1. PtCuPO2 (Cmc21): MACE-MPA-0 (machine-learned potential) lowest ω_opt(Γ) (< 0 if imaginary) 59.78 cm-1
2. low cristobalite (silica): LDA computed E_g (direct) 5.604 eV [experiment: SiO2 (P42/mnm): optical gap 8.75 eV (single crystal, 290 K, optical absorption threshold)]
3. tetragonal MoMnAs (P4/nmm, no. 129), uniaxially strained by +3% along [100]: optB86b-vdW magnetic moment per atom 0.00 μB per atom
4. tetragonal Sr2NiO2Br2 (I4/mmm, no. 139), ferromagnetic: OFR2 magnetic moment per atom 0.15 μB per atom
5. trigonal Fe3Ir2Ni5 (P3m1, no. 156), uniaxially strained by +3% along [0001]: PBEsol a 2.559 Å, unit-cell edge length c 20.77 Å, calculated density 11.92 g/cm³, average nearest-neighbor distance ⟨d_NN⟩ 2.507 Å, shortest Ni–neighbor distance in the first coordination shell 2.475 Å, largest Ni–ligand distance in the first coordination shell 2.613 Å
6. rhombohedral SbRhF6 (R-3, no. 148): PBEsol computed band gap 1.22 eV
7. hexagonal AuBi (P63/mmc, no. 194): WC+SOC (remark: doubtful) mean magnitude of the group velocity on the Fermi surface 7.597 10⁵ m/s
8. GdAu2Pb (Fm-3m): HSE06 bulk modulus K 85 GPa
9. tetragonal MoWO6 (P4mm, no. 99): r²SCAN (remark: doubtful: two programs disagree under PBEsol) shortest Mo–neighbor distance in the first coordination shell 1.707 Å
10. LuScCu2O2Se2 (P4mm), -3% uniaxial strain along [110]: r²SCAN volume 15.2 A^3/atom
11. PbCdTe2 (P4/mmm): r²SCAN electronic DOS in a window of about ±0.2 eV centered on the Fermi energy 0.342 states/eV per atom
12. Hf2CoNi3Si4 (Cm), +2.25% shear strain between [001] and [010]: rSCAN electronic DOS in a window of about ±0.2 eV centered on the Fermi energy 0.634 states/eV per atom
13. NbAu2 (P6/mmm), -1.5% biaxial strain in the (11-20) plane: LDA electronic DOS in a window of about ±0.2 eV centered on the Fermi energy 0.326 states/eV per atom
14. LuLi4 (I4/m): BEEF-vdW electronic DOS in a window of about ±0.2 eV centered on the Fermi energy 0.631 states/eV per atom
15. tetragonal UCuP2 (I4/mmm, no. 139): LDA volume 15.4 A^3/atom
16. bcc Ar (Im-3m): HSE06+D3 (remark: doubtful: two programs disagree under rVV10) a 4.408 Å, average nearest-neighbor distance ⟨d_NN⟩ 3.817 Å, shortest Ar–neighbor distance in the first coordination shell 3.817 Å, largest Ar–ligand distance in the first coordination shell 3.817 Å